Simulation summary

r2SCANh run on Sr2ZrTiO6 (space group I4/m, No. 87), at 8 GPa finished: calculated band gap = 4.06 eV
HSE06@PBE run on Ga2Al2SiO8 (space group C2/m, No. 12) finished: calculated band gap = 5.56 eV
GGA-PBE run on TiTe2 (titanium(IV) telluride), 2D sheet, +3.6% biaxial strain in its plane finished: calculated band gap = 0.00 eV
r²SCAN run on BaPbHf2O6 (space group P4/mmm, No. 123) finished: calculated band gap = 3.92 eV
vdW-DF run on La2Pd2ZnSn (space group Pc, No. 7) finished: calculated band gap = 0.00 eV
HSE06@PBE run on In8Se5S3 (space group P3m1, No. 156) finished: calculated band gap = 1.05 eV
GLLB-SC run on InGaN2 (space group P3m1, No. 156), -1.2% biaxial strain in the (0001) plane finished: calculated band gap = 0.87 eV; vs measured: In0.5Ga0.5N (alloy, wurtzite, P63mc): band gap = 1.75 eV (film, 295 K, optical absorption)
optB88-vdW run on Al2AsSb (space group R3m, No. 160), +2% uniaxial strain along [11-20], other dimensions held finished: calculated band gap = 0.30 eV
rVV10 run on B2NAs (space group Amm2, No. 38) finished: calculated band gap = 0.46 eV
GGA-PBEsol run on Ge3Si (space group P-6m2), +3% uniaxial strain along [0001] finished: calculated band gap = 0.00 eV
GGA-PBE run on VSi2 (vanadium disilicide) (space group I4/mmm, No. 139), on the lattice of MoSi2 finished: calculated band gap = 0.00 eV; vs measured: unstrained VSi2 (P6222): band gap = 0 eV (a metal, no gap)
GW (G0W0 from PBE) run on W4S3Se5 (space group Pm) finished: calculated band gap = 1.13 eV